Computed values

According to r2SCAN+rVV10, ScWAs3 (Cm) has an average volume per atom of 18.3 Å³ per atom.
At the DFT (r2SCAN) level, GeRuSiO6 (P-31m) shows an average volume per atom of 8.8 Å³ per atom.
According to DFT (r2SCAN), KIrO4 (I41/a) has an average volume per atom of 17.0 Å³ per atom.
According to hybrid DFT (HSE06), rhombohedral UBiO₄ (R3̄m, No. 166) has an average volume per atom of 13.4 Å³ per atom.
According to DFT (r2SCAN), Mn4Ga3Ge (P4/mmm) has an average volume per atom of 14.2 Å³ per atom.
According to r2SCAN+rVV10, orthorhombic CoTe₂ (Pbca, No. 61) has an average volume per atom of 21.7 Å³ per atom. When CoTe2 (Pnnm) is measured, the volume is 21.60 Å³/atom (diffraction).
According to r2SCAN0, BeF2 (P42/nmc) has an average volume per atom of 9.5 Å³ per atom. In experiments on BeF2 (P6222), the volume is 12.43 Å³/atom (diffraction).
According to r2SCAN+rVV10, monoclinic HfMnBi₂S₆ (C2/m, No. 12) has an average volume per atom of 22.9 Å³ per atom.
According to DFT (r2SCAN), trigonal CuGeC (P3, No. 143) has an average volume per atom of 14.8 Å³ per atom.
According to DFT (r2SCAN), cubic perovskite NaSbO₃ has an average volume per atom of 11.9 Å³ per atom. In experiments on NaSbO3 (R-3), the volume is 12.92 Å³/atom (diffraction).
At the r2SCAN+rVV10 level, Re2RuP3 (Pnma) shows an average volume per atom of 13.5 Å³ per atom.
According to r2SCAN+rVV10, SnIr2O6 (Pbcn) has an average volume per atom of 11.0 Å³ per atom.
According to DFT (r2SCAN), triclinic ZnGeC (P1, No. 1) has an average volume per atom of 16.4 Å³ per atom.
At the r2SCAN+rVV10 level, monoclinic VSbP (Cm, No. 8) shows an average volume per atom of 18.9 Å³ per atom.
At the DFT (r2SCAN) level, orthorhombic Au₂Ca₂O₃ (Ibam, No. 72) shows an average volume per atom of 16.4 Å³ per atom.
At the DFT (r2SCAN) level, tetragonal ZnBaO (P4/mmm, No. 123) shows an average volume per atom of 20.2 Å³ per atom.
According to r2SCAN+U, monoclinic TiFe₂O₅ (C2/m, No. 12) has an average volume per atom of 12.8 Å³ per atom. In the lab, TiFe2O5 (C2/c) shows a volume of 10.43 Å³/atom (diffraction).
At the DFT (r2SCAN) level, tetragonal HfBa₃O₅ (P4/mmm, No. 123) shows an average volume per atom of 17.9 Å³ per atom.
At the DFT (r2SCAN) level, hexagonal Mo₃Y₂N₆ (P6₃/mcm, No. 193) shows an average volume per atom of 11.8 Å³ per atom.
According to r2SCAN+rVV10, triclinic TaFe₃Se₅ (P1̄, No. 2) has an average volume per atom of 21.5 Å³ per atom.
At the r2SCAN+rVV10 level, tetragonal Ba₃Sb₂ (I4̄2d, No. 122) shows an average volume per atom of 43.4 Å³ per atom.
At the DFT (r2SCAN) level, tetragonal Ir₂Si₃ (P4̄c2, No. 116) shows an average volume per atom of 14.4 Å³ per atom.
At the r2SCAN+U level, Ni3Fe2SnO8 (P2/m) shows an average volume per atom of 11.0 Å³ per atom.
According to DFT (r2SCAN), orthorhombic Pt₄Ge₅ (Pmn2₁, No. 31) has an average volume per atom of 17.1 Å³ per atom.
According to r2SCAN+rVV10, monoclinic ZnHg₂O₃ (Pc, No. 7) has an average volume per atom of 14.5 Å³ per atom.
At the DFT (r2SCAN) level, Ni2VGe (P63/mmc) shows an average volume per atom of 12.5 Å³ per atom.
At the r2SCAN+rVV10 level, monoclinic Cd₃HgTl₂Te₅ (Pm, No. 6) shows an average volume per atom of 34.0 Å³ per atom.
According to DFT (r2SCAN), trigonal TaInF₃ (P3̄, No. 147) has an average volume per atom of 19.1 Å³ per atom.
According to DFT (r2SCAN), monoclinic RhCu₂SrN₃ (Pm, No. 6) has an average volume per atom of 16.8 Å³ per atom.
At the DFT (r2SCAN) level, SrSc2O2 (P4/nmm) shows an average volume per atom of 20.2 Å³ per atom.
At the DFT (r2SCAN) level, monoclinic TiNi₃Na₂O₆ (C2/m, No. 12) shows an average volume per atom of 9.7 Å³ per atom.
At the DFT (r2SCAN) level, LiCa5CoPd3N2 (Pmm2) shows an average volume per atom of 18.6 Å³ per atom.